DFT results

Q: What does LDA give for Ir2Pt (No. 164)?
A: The C13 is 226.5 GPa, the C33 is 642.3 GPa, the C44 is 156.7 GPa, the Poisson's ratio (Voigt–Reuss–Hill average) is 0.296, the speed of sound (longitudinal, polycrystalline) is 5.142 km/s and the transverse wave speed cT in a polycrystalline solid is 2.766 km/s.

Task: estimate the r²SCAN result for NbS (No. 109).
Answer: C13 124.0 GPa, C33 279.5 GPa, C44 101.0 GPa, Poisson's ratio (Voigt–Reuss–Hill average) 0.271, speed of sound (longitudinal, polycrystalline) 6.991 km/s and transverse wave speed cT in a polycrystalline solid 3.916 km/s

Q: What does GGA-PBEsol give for LiGe2 (R-3m)?
A: The C13 is 9.70 GPa, the C33 is 47.57 GPa, the C44 is 22.89 GPa, the Poisson's ratio (Voigt–Reuss–Hill average) is 0.194, the speed of sound (longitudinal, polycrystalline) is 3.948 km/s and the transverse wave speed cT in a polycrystalline solid is 2.432 km/s.

Task: estimate the GGA-PBEsol result for MgFeRh4Al2 (No. 123).
Answer: C13 131.3 GPa, C33 312.4 GPa, C44 116.9 GPa, maximum local spin moment 3.202 μ_B, Poisson's ratio (Voigt–Reuss–Hill average) 0.270 and speed of sound (longitudinal, polycrystalline) 6.288 km/s

Task: estimate the r²SCAN result for ZnSc2O (No. 166) (at the lattice parameters of MgSc2O).
Answer: C13 21.04 GPa, C33 81.12 GPa, C44 36.65 GPa, Poisson's ratio (Voigt–Reuss–Hill average) 0.192, speed of sound (longitudinal, polycrystalline) 5.165 km/s and transverse wave speed cT in a polycrystalline solid 3.188 km/s

Q: What does r2SCAN+D3(BJ) give for InGeS3 (No. 162)?
A: The C13 is 9.20 GPa, the C33 is 30.80 GPa, the C44 is 7.09 GPa and the Poisson's ratio (Voigt–Reuss–Hill average) is 0.263.

Task: estimate the GGA-PBEsol result for hexagonal Mn3Sn (No. 194) (at 2 gigapascals).
Answer: C13 102.5 GPa, C33 357.3 GPa, C44 67.05 GPa, maximum local spin moment 1.642 μ_B, Poisson's ratio (Voigt–Reuss–Hill average) 0.308 and speed of sound (longitudinal, polycrystalline) 5.647 km/s
As measured, Mn3Sn (hexagonal kagome, antiferromagnetic, P63/mmc) at ambient pressure has a C13 of 18.1 GPa (single crystal, 300 K, resonant ultrasound spectroscopy), a C33 of 165.3 GPa (single crystal, 300 K, resonant ultrasound spectroscopy) and a C44 of 52 GPa (single crystal, 300 K, resonant ultrasound spectroscopy). As measured, Mn3Sn (hexagonal, AB-stacked breathing kagome, P63/mmc) at ambient pressure has an ordered moment of 3 μB (for Mn, neutron diffraction).

Q: What does GGA-PBEsol give for MgLi2PbS4 (No. 121)?
A: The C13 is 31.61 GPa, the C33 is 44.54 GPa, the C44 is 19.82 GPa, the Poisson's ratio (Voigt–Reuss–Hill average) is 0.334, the speed of sound (longitudinal, polycrystalline) is 4.091 km/s and the transverse wave speed cT in a polycrystalline solid is 2.042 km/s.

Task: estimate the GGA-PBEsol result for MnWB (No. 127) (at the lattice parameters of MoWB).
Answer: C13 60.87 GPa, C33 249.2 GPa, C44 106.8 GPa, maximum local spin moment 1.624 μ_B, Poisson's ratio (Voigt–Reuss–Hill average) 0.197 and speed of sound (longitudinal, polycrystalline) 4.971 km/s

Task: estimate the BEEF-vdW result for NiS2 (P-3m1).
Answer: C13 23.28 GPa, C33 25.07 GPa, C44 10.26 GPa and Poisson's ratio (Voigt–Reuss–Hill average) 0.273

Q: What does rVV10 give for FeRh4ZnSn2 (No. 123) (remark: not the ground state)?
A: The C13 is 150.4 GPa, the C33 is 202.6 GPa, the C44 is 76.77 GPa, the maximum local spin moment is 3.134 μ_B, the MAE (positive for easy axis) is -0.062 meV/atom and the magnetocrystalline anisotropy energy density (positive for an easy axis) is -0.636 MJ/m³.

Q: What does r²SCAN give for Ni3Fe (No. 139)?
A: The C13 is 167.3 GPa, the C33 is 298.7 GPa, the C44 is 132.1 GPa, the maximum local spin moment is 3.134 μ_B, the Poisson's ratio (Voigt–Reuss–Hill average) is 0.297 and the speed of sound (longitudinal, polycrystalline) is 6.193 km/s.
When Ni3Fe (phase not stated) is measured, the ordered moment is 2.97 μB (for Fe, ordered alloy, order about 0.9 assumed, neutron diffraction).

Task: estimate the r²SCAN result for Ti4FeCu3 (P4/mmm) (remark: doubtful).
Answer: C13 120.5 GPa, C33 169.9 GPa, C44 56.63 GPa, maximum local spin moment 1.708 μ_B, Poisson's ratio (Voigt–Reuss–Hill average) 0.358 and speed of sound (longitudinal, polycrystalline) 5.509 km/s

Q: What does GGA-PBEsol give for Mg3STe2 (No. 156)?
A: The C13 is 29.96 GPa, the C33 is 62.06 GPa, the C44 is 10.46 GPa, the Poisson's ratio (Voigt–Reuss–Hill average) is 0.362, the speed of sound (longitudinal, polycrystalline) is 4.100 km/s and the transverse wave speed cT in a polycrystalline solid is 1.904 km/s.

Task: estimate the GGA-PBEsol result for PtCd3 (I4/mmm).
Answer: C13 96.62 GPa, C33 153.5 GPa, C44 47.31 GPa and Poisson's ratio (Voigt–Reuss–Hill average) 0.367

Task: estimate the GGA-PBEsol result for BaCaZn2 (No. 160).
Answer: C13 12.60 GPa, C33 22.27 GPa, C44 6.36 GPa, Poisson's ratio (Voigt–Reuss–Hill average) 0.300, speed of sound (longitudinal, polycrystalline) 2.860 km/s and transverse wave speed cT in a polycrystalline solid 1.528 km/s